Computed values

Task: estimate the HSE06 result for an I substitutional on S (next to 1 Bi and 2 Sc) in Bi2ScS4Cl in C2/m (1 of 12 replaced).
Answer: theoretical max. energy gap near EF 2.038 eV and theoretical electronic gap between occupied and empty levels 0.000 eV

Q: What does r²SCAN0 give for a neutral Se vacancy in Zn4S2SeTe in P-4m2 (supercell of 32 atoms)?
A: The theoretical max. energy gap near EF is 3.069 eV and the theoretical electronic gap between occupied and empty levels is 3.069 eV.

Q: What does DD-PBE0 give for a Br substitutional on S (site 1 of 3) in GaBa2LiS4 in P21/m (1 of 16 replaced) (remark: doubtful)?
A: The theoretical max. energy gap near EF is 1.641 eV.
Experiment gives undoped GaBa2LiS4 (P21/m) a band gap of 3.54 eV (diffuse reflectance).

Task: estimate the r²SCAN+rVV10 result for a neutral native Cd interstitial in InCd3ScO6 in R3m (supercell of 44 atoms).
Answer: theoretical max. energy gap near EF 0.529 eV and theoretical electronic gap between occupied and empty levels 0.000 eV

Task: estimate the HSE06 result for a Hf substitutional on In (site 2 of 3) in Al5In3P6As2 in Pm (1 of 6 replaced).
Answer: theoretical max. energy gap near EF 1.700 eV and theoretical electronic gap between occupied and empty levels 0.000 eV

Q: What does mBEEF give for a neutral Mg interstitial in MgCd4HgTe6 in Cm (36-atom cell)?
A: The theoretical max. energy gap near EF is 0.690 eV and the theoretical electronic gap between occupied and empty levels is 0.690 eV.

Q: What does BEEF-vdW give for TeO2 (tellurium dioxide) in P212121?
A: The theoretical max. energy gap near EF is 3.077 eV and the theoretical electronic gap between occupied and empty levels is 3.077 eV.
Measurements on TeO2 (α, P41212) find an optical gap of 3.75 eV.

Task: estimate the GAM result for a Sn substitutional on Ga in GaCuBe2S4 in I-42m (1 of 4 replaced) (remark: doubtful).
Answer: theoretical max. energy gap near EF 1.031 eV

Q: What does HSE06 give for an In substitutional on Si (site 1 of 3) in SnSi7C8 in Fmm2 (1 of 14 replaced) (remark: doubtful: the run may have ended in a false, metastable or unconverged electronic or spin state)?
A: The theoretical max. energy gap near EF is 1.327 eV, the net spin magnetization integrated over the cell is 0.000 μ_B and the largest local spin magnetic moment μ_spin is 0.000 μ_B.

Q: What does HSE06 give for a Mo substitutional on Ta in BaTa2O6 (barium metatantalate) in C2/m (1 of 12 replaced)?
A: The theoretical max. energy gap near EF is 2.304 eV, the theoretical electronic gap between occupied and empty levels is 2.304 eV and the net spin magnetization integrated over the cell is 1 μ_B.
As measured, undoped BaTa2O6 (orthorhombic) has a band gap of 4.1 eV.

Q: What does AK13 give for Lu2GeSiO7 in Cm?
A: The theoretical max. energy gap near EF is 6.311 eV and the theoretical electronic gap between occupied and empty levels is 6.311 eV.

Task: estimate the HSE06+D3(BJ) result for an O substitutional on F (site 1 of 2) in MoMgF6 in C2/m (1 of 24 replaced).
Answer: theoretical max. energy gap near EF 2.876 eV, theoretical electronic gap between occupied and empty levels 2.282 eV, net spin magnetization integrated over the cell 7 μ_B and largest local spin magnetic moment μ_spin 1.278 μ_B

Task: estimate the HSE06 result for an As substitutional on Ge (site 2 of 3) in SnGe6Si in I-4 (1 of 24 replaced).
Answer: theoretical max. energy gap near EF 0.339 eV and theoretical electronic gap between occupied and empty levels 0.000 eV

Q: What does HSE06 give for a neutral native Cd interstitial in Zn3CdS2Te2 in Cm (supercell of 32 atoms)?
A: The theoretical max. energy gap near EF is 0.366 eV and the theoretical electronic gap between occupied and empty levels is 0.000 eV.

Q: What does HISS give for a Cs substitutional on K in Na4KI5 in Immm (1 of 5 replaced)?
A: The theoretical max. energy gap near EF is 4.968 eV and the theoretical electronic gap between occupied and empty levels is 4.968 eV.

Task: estimate the DD-RSH-CAM result for a vanadium substitutional on Ge in post-perovskite magnesium metagermanate in Cmcm (1 of 6 replaced).
Answer: theoretical max. energy gap near EF 5.679 eV, theoretical electronic gap between occupied and empty levels 5.679 eV, net spin magnetization integrated over the cell 1 μ_B and largest local spin magnetic moment μ_spin 0.891 μ_B
Experiment gives undoped MgGeO3 (Pbca) an optical gap of 5.68 eV (polycrystal, 295 K, diffuse reflectance).

Q: What does HSE06 give for a neutral Ga vacancy (site 5 of 7) in Ga7P3As4 in R3m (42-atom cell) (remark: doubtful: the moment doesn't fit the electron count, so bands are partly filled on this k-mesh)?
A: The theoretical max. energy gap near EF is 0.795 eV, the theoretical electronic gap between occupied and empty levels is 0.000 eV, the net spin magnetization integrated over the cell is 1.505 μ_B and the largest local spin magnetic moment μ_spin is 0.370 μ_B.

Task: estimate the DSH result for a neutral Se vacancy (site 6 of 6) in Cd2MgSe3 in Cm (supercell of 24 atoms).
Answer: theoretical max. energy gap near EF 2.177 eV and theoretical electronic gap between occupied and empty levels 2.177 eV

Task: estimate the HSE06 result for K substituting for Cs in CsYbCl3 in R-3m (1 in 7).
Answer: theoretical max. energy gap near EF 2.936 eV and theoretical electronic gap between occupied and empty levels 2.936 eV

Q: What does HSE06 give for As substituting for Sn (2-fold site) in CaSn2O4 in Imma (8.33% As)?
A: The theoretical max. energy gap near EF is 1.786 eV, the theoretical electronic gap between occupied and empty levels is 1.786 eV, the net spin magnetization integrated over the cell is 1 μ_B and the largest local spin magnetic moment μ_spin is 0.203 μ_B.

Q: What does HSE06 give for a Nb substitutional on S (site 1 of 2) in Bi2S3O12 in C2/c (1 of 6 replaced) (remark: doubtful: the run may have ended in a false, metastable or unconverged electronic or spin state)?
A: The theoretical max. energy gap near EF is 5.378 eV and the theoretical electronic gap between occupied and empty levels is 0.000 eV.

Task: estimate the RS-DDH result for a neutral I vacancy (4-fold site) in AgYNa2I6 in R3 (supercell of 30 atoms).
Answer: theoretical max. energy gap near EF 1.910 eV, theoretical electronic gap between occupied and empty levels 1.880 eV, net spin magnetization integrated over the cell 1 μ_B and largest local spin magnetic moment μ_spin 0.268 μ_B

Q: What does HISS give for AgBiW2O8 (silver bismuth tungstate) in C2/m?
A: The theoretical max. energy gap near EF is 4.496 eV and the theoretical electronic gap between occupied and empty levels is 4.496 eV.

Q: What does HSE06 give for a C substitutional on O (3-fold site) in fergusonite yttrium tantalate in C2/c (x_C = 3.12%)?
A: The theoretical max. energy gap near EF is 2.570 eV, the theoretical electronic gap between occupied and empty levels is 2.570 eV, the net spin magnetization integrated over the cell is 2 μ_B and the largest local spin magnetic moment μ_spin is 1.040 μ_B.
As measured, undoped YTaO4 (C2/c) has an optical gap of 5.0 eV (single crystal, absorption edge from Tauc plots of polarized transmittance).

Q: What does DD-r²SCANH give for beta-magnesium molybdate?
A: The theoretical max. energy gap near EF is 6.818 eV and the theoretical electronic gap between occupied and empty levels is 6.818 eV.
When it is measured, the optical gap is 4.97 eV (the energy at which the edge's Urbach tails converge, from 100 to 500 K, by optical absorption, on a single crystal).

Task: estimate the BEEF-vdW result for a Se substitutional on P in Ca3BPO3 in P63/mmc (1 of 6 replaced) (remark: doubtful: the moment doesn't fit the electron count, so bands are partly filled on this k-mesh).
Answer: theoretical max. energy gap near EF 2.298 eV and theoretical electronic gap between occupied and empty levels 0.000 eV

Q: What does r²SCAN50 give for a N substitutional on Sb in zinc blende indium(III) antimonide (1 of 16 replaced)?
A: The theoretical max. energy gap near EF is 1.422 eV and the theoretical electronic gap between occupied and empty levels is 1.422 eV.
In experiments on undoped InSb (F-43m), the band gap is 0.16 eV.

Q: What does HSE06 give for orthorhombic indium monosulfide (remark: doubtful: it relaxed to a cell whose proportions differ from the given one's by over 8%)?
A: The theoretical max. energy gap near EF is 2.666 eV and the theoretical electronic gap between occupied and empty levels is 2.666 eV.
Experimentally, it has a band gap of 2.07 eV (β, orthorhombic, indirect).

Q: What does HSE06+D3(BJ) give for a neutral S vacancy (next to 3 Sb) in Bi3SbS3Te3 in Cm (supercell of 30 atoms) (remark: doubtful)?
A: The theoretical max. energy gap near EF is 0.461 eV.

Q: What does r²SCAN+rVV10 give for a neutral Ba vacancy in ZrBaGeO5 in C2/c (supercell of 32 atoms)?
A: The theoretical max. energy gap near EF is 3.392 eV and the theoretical electronic gap between occupied and empty levels is 1.065 eV.

Task: estimate the r2SCAN result for SnSrNa2Cl6 in R3.
Answer: theoretical max. energy gap near EF 4.095 eV and theoretical electronic gap between occupied and empty levels 4.095 eV

Task: estimate the HSE06 result for a neutral As-on-P antisite in In4PAs3 in Pmn21 (32-atom cell).
Answer: theoretical max. energy gap near EF 0.588 eV and theoretical electronic gap between occupied and empty levels 0.588 eV